## B33 ZrPd
PBE0 results
volume: 18.9 Å^3/atom

## CsYCdSe3 (Cmcm, orthorhombic), on the r2SCAN+rVV10 structure
LC-ωPBE results
theoretical band gap: 7.78 eV
measured: optical gap 2.54 eV (for light along the 11.1 Å axis, at an unstated temperature, by optical absorption, on a single crystal)

## A15 Mo3Ga
PBE0 results
formation enthalpy: -0.19 eV per atom
measured: formation enthalpy -66.4 kJ/mol (powder, high-temperature direct synthesis calorimetry)

## Mg7Si4O14(OH)2 (C2)
B3LYP results
theoretical lowest direct bandgap: 6.73 eV

## cesium (Im-3m, cubic)
DFT-HSE06 results
lattice constant a: 6.233 Å
measured: a = 6.05 Å (bcc)

## Cs3Cu2I5 (Pnma, orthorhombic)
vdW-DF3-opt2 results
volume: 40.9 Å^3/atom
measured: volume 42.61 Å³/atom (diffraction)

## spinel manganese thiochromite
OFR2 results
formation enthalpy: -0.88 eV per atom

## AlB2-type YB2 (P6/mmm)
rVV10 results
lattice constant a: 3.299 Å
cell parameter along the c axis: 3.886 Å
measured: a = 3.304, c = 3.843 Å (polycrystal, X-ray diffraction)

## PtSe2 (P-3m1)
revPBE results
remark: it relaxed far from the starting structure; the highest of several in any direction
ω_LO(q → 0): 220 cm⁻¹

## Rh2VSn (I4/mmm), on the r2SCAN structure
RPA results
remark: from white Sn
formation enthalpy: -0.49 eV per atom

## silver orthophosphate (P-43n, cubic)
PBE0 results
lattice constant a: 6.061 Å
measured: a = 6.004 Å (diffraction structure determination)

## matlockite-type lead bromofluoride
RPBE results
remark: it relaxed far from the starting structure
elastic stiffness c33: 2.1 GPa
elastic stiffness c44: 0.6 GPa
elastic stiffness c66: 14.1 GPa

## Cu2CdSiS4 (Pmn21)
OFR2 results
formation enthalpy: -0.56 eV per atom

## monoclinic gallium sesquisulfide (Cc, monoclinic)
r2SCAN+D4 results
NAC-corrected ω_max at Γ: 435 cm⁻¹
measured: Ga2S3 (γ, F-43m): zone-centre LO phonon 10.8 THz (298 K, infrared reflectivity)

## caesium arsenide (P6_3cm, hexagonal)
r2SCANh results
formation enthalpy: -0.42 eV per atom

## chalcopyrite CdSnAs2 (I-42d)
DFT-HSE06 results
theoretical band gap: 0.25 eV
measured: band gap 0.26 eV (chalcopyrite, 298 K)